* α-NaCoO2: LDA mean atomic volume 9.0 Å3/atom
* TlPF6 (space group R-3): PBEsol mean atomic volume 14.9 Å3/atom; vs measured: TlPF6 (Pa-3): volume = 15.64 Å³/atom (diffraction)
* CuO (space group F-43m), uniaxial [110] strain of +1.2%: HSE06 mean atomic volume 11.2 Å3/atom; vs measured: unstrained CuO (C2/c): volume = 10.13 Å³/atom (diffraction)
* ordered Ti0.5Hf0.5B (space group Amm2): PBEsol mean atomic volume 11.6 Å3/atom
* Mn4Rh4Bi3Sb (space group P-43m): HSE03 mean atomic volume 20.3 Å3/atom
* Mg2AuN (space group R3m): r²SCAN mean atomic volume 14.3 Å3/atom
* LaAlSi2 (space group P-3m1): PBEsol mean atomic volume 21.1 Å3/atom; vs measured: volume = 21.80 Å³/atom (diffraction)
* Ag2AuGaF6 (space group C2/m): HSE06 mean atomic volume 15.0 Å3/atom